First-principles data

1. C2PtRb2 (P-3m1): SevenNet-0 (machine-learned potential) B_0 28 GPa
2. orthorhombic BaO3Ti, +1.5% biaxial strain in the (001) plane: DFT-PBE volume per atom 13.9 Å³/atom; vs experimental value: unstrained BaO3Ti (Amm2): volume = 12.87 Å³/atom (diffraction)
3. TiGeO4 (P-421m), -2.25% biaxial strain in the (001) plane: CHGNet 0.3.0+D3(BJ) (machine-learned potential) energy relative to the unstrained structure 10.27 meV per atom, average in-plane normal stress (+ tensile, − compressive) -7.624 GPa
4. CsCl-type HgMn (Pm-3m), -0.5% uniaxial strain along [001]: DFT-PBEsol mass density 12.55 g cm⁻³, average nearest-neighbor distance 2.800 Å, d_min(Mn–first shell) 2.800 Å, first-shell Mn bond distance (max.) 2.800 Å, mean lateral strain ε_lat 0.256 %
5. CdCu (Pm-3m), +1% biaxial strain in the (001) plane: DFT-PBEsol (remark: without LO-TO splitting) ω_max(Γ) 168 1/cm
6. Cu2Ga2HfO8Sn (Imm2), on the lattice of Cu2In2HfSnO8: DFT (LDA) DOS within ~0.4 eV of E_F 0.409 states/eV per atom, spin polarization near E_F -20.88 %, max. atomic spin moment m_s 0.146 μ_B
7. HfSTe, freestanding sheet, +2.4% biaxial strain in its plane: DFT-PBEsol ionisation energy 4.64 eV
8. NNbTa (P3m1), -0.5% uniaxial strain along [0001]: DFT-PBE DOS within ~0.2 eV of E_F 0.394 states/eV per atom, average v_F 6.272 10⁵ m/s, energy relative to the unstrained structure 0.346 meV per atom, longitudinal stress in uniaxial tension (+) or compression (−) -1.459 GPa
9. AsBaPt (P2_13): DFT-r2SCAN DOS within ~0.4 eV of E_F 0.410 states/eV per atom
10. YAlO3 (R-3), +1.5% biaxial strain in the (0001) plane, other dimensions held: HSE06@PBE calculated direct band gap 6.590 eV
11. W2Mo2S7Se (P3m1): DFT-PBE calculated energy gap 0.72 eV
12. cubic ClCsO4, +2.4% biaxial strain in the (111) plane: HSE06@PBE calculated direct band gap 7.135 eV
13. CuBiOTe (P4/nmm), +2% biaxial strain in the (100) plane: RPBE (remark: doubtful) DOS within ~0.2 eV of E_F 0.111 states/eV per atom
14. CuNiY (Imma): DFT-PBE formation energy per atom -0.29 eV atom⁻¹
15. ordered Mg0.75Zn0.25F2 (Pmmm): DFT (LDA) (remark: without LO-TO splitting) ω_max(Γ) 532 1/cm
16. Ag3Sb (Pmm2): DFT-PBE lattice parameter a 3.290 Å, cell parameter along the b axis 4.786 Å, c-axis lattice parameter 5.113 Å, mass density 9.186 g cm⁻³, average nearest-neighbor distance 2.965 Å; vs experimental value: a = 3.008, b = 4.828, c = 5.214 Å (diffraction, on the paper's own axes), density = 9.74 g/cm³ (dyscrasite)
17. ordered W0.5Mo0.5PI (Pmc2_1), at 2 GPa: r2SCAN+D3(BJ) DOS within ~0.4 eV of E_F 0.545 states/eV per atom
18. ordered Hf0.5Ti0.5N (P-6m2), -3% biaxial strain in the (11-20) plane: MACE-MPA-0 (machine-learned potential) energy relative to the unstrained structure 36.64 meV per atom, average in-plane normal stress (+ tensile, − compressive) -19.18 GPa
19. CrNbTe4 (P2/m), on the lattice of CrVTe4: rev-vdW-DF2 magnetic moment per atom 0.40 μB/atom
20. cubic BaO3Zr (Pm-3m): DFT-PBEsol (remark: without LO-TO splitting) ω_max(Γ) 502 1/cm; vs experimental value: highest zone-centre phonon = 516 cm⁻¹ (cubic perovskite, single crystal, infrared reflectivity with Kramers-Kronig analysis)
21. rutile SnO2 (P42/mnm), at 4 GPa: rigid-ion Morse (force field) volume per atom 11.8 Å³/atom; vs experimental value: SnO2 (P42/mnm) at ambient pressure: volume = 11.92 Å³/atom (diffraction)
22. ordered Sc0.25Al0.75N (P-43m): rVV10 volume per atom 11.7 Å³/atom
23. CNTi2 (R-3m): DFT-PBEsol DOS within ~0.2 eV of E_F 0.322 states/eV per atom, average v_F 6.143 10⁵ m/s
24. AlAs2I2V (Amm2), -3% uniaxial strain along [100]: DFT (LDA) DOS within ~0.4 eV of E_F 0.595 states/eV per atom, max. atomic spin moment m_s 2.328 μ_B